Calculated properties

[AM05] tetragonal zircon BiVO4 (space group I41/amd): a-axis lattice constant = 7.330 angstrom, unit-cell edge length c = 6.405 angstrom [lab value: a = 7.3, c = 6.457 Å (powder)]
[vdW-DF3-opt2] hcp Tc (space group P63/mmc): a-axis lattice constant = 2.739 angstrom, unit-cell edge length c = 4.380 angstrom [lab value: a = 2.735, c = 4.388 Å (hcp)]
[r2SCAN+rVV10] beta-LiAl (space group Fd-3m): a-axis lattice constant = 6.335 angstrom [lab value: a = 6.376 Å (NaTl type, 300 K)]
[revPBE+D3] Mo2S3 (space group P21/m): a-axis lattice constant = 5.979 angstrom, unit cell dimension b = 3.142 angstrom, unit-cell edge length c = 8.450 angstrom, β angle = 102.24 degrees
[revPBE] KFeO2 (space group Pbca): a-axis lattice constant = 5.764 angstrom, unit cell dimension b = 11.525 angstrom, unit-cell edge length c = 16.131 angstrom [lab value: a = 5.6, b = 11.26, c = 15.941 Å (320 K, neutron powder diffraction, on the paper's own axes)]
[revPBE+D3] β-AuTi3 (space group Pm-3n): a-axis lattice constant = 4.993 angstrom [lab value: a = 5.089 Å (A15)]
[DFT-r2SCAN] marcasite-type RuAs2 (space group Pnnm): a-axis lattice constant = 5.438 angstrom, unit cell dimension b = 6.210 angstrom, unit-cell edge length c = 3.003 angstrom [lab value: a = 5.41, b = 6.17 Å (on the paper's own axes)]
[DFT-PBEsol] AuHf (space group P4/nmm): a-axis lattice constant = 3.462 angstrom, unit-cell edge length c = 6.274 angstrom [lab value: a = 3.46 Å (TiCu type (B11))]
[PBE0] perovskite TaKO3: a-axis lattice constant = 3.986 angstrom [lab value: a = 3.989 Å (single crystal)]
[DFT-r2SCAN] ZnY2BaO5 (space group Pnma): a-axis lattice constant = 12.328 angstrom, unit cell dimension b = 5.710 angstrom, unit-cell edge length c = 7.073 angstrom [lab value: a = 12.337, b = 5.709, c = 7.07 Å (powder X-ray Rietveld refinement, on the paper's own axes)]
[r2SCAN+D3] Li2In2GeS6 (space group Cc): a-axis lattice constant = 12.196 angstrom, unit cell dimension b = 7.063 angstrom, unit-cell edge length c = 12.154 angstrom, β angle = 110.29 degrees [lab value: a = 12.165, b = 7.084, c = 12.131 Å (single crystal, 296 K, single-crystal diffraction, on the paper's own axes)]
[B3LYP] Cs5P5Se12 (space group P-4): a-axis lattice constant = 14.736 angstrom, unit-cell edge length c = 7.932 angstrom [lab value: a = 13.968, c = 7.546 Å (292 K, diffraction)]
[revPBE+D3] AgTe (space group Pnma): a-axis lattice constant = 19.971 angstrom, unit cell dimension b = 8.782 angstrom, unit-cell edge length c = 4.334 angstrom [lab value: a = 20.1, b = 8.882, c = 4.614 Å (diffraction, on the paper's own axes)]
[r2SCANh] BaCoF4 (space group Cmc21): a-axis lattice constant = 4.189 angstrom, unit cell dimension b = 14.507 angstrom, unit-cell edge length c = 5.848 angstrom [lab value: a = 4.21, b = 14.628, c = 5.852 Å (diffraction, on the paper's own axes)]
[B3LYP] K2Mg(CO3)2 (space group R-3m): a-axis lattice constant = 5.176 angstrom, unit-cell edge length c = 17.836 angstrom [lab value: a = 5.154, c = 17.288 Å (single crystal, synchrotron single-crystal XRD)]
[SCAN] InCsCl3 (space group I4/m): a-axis lattice constant = 17.017 angstrom, unit-cell edge length c = 11.062 angstrom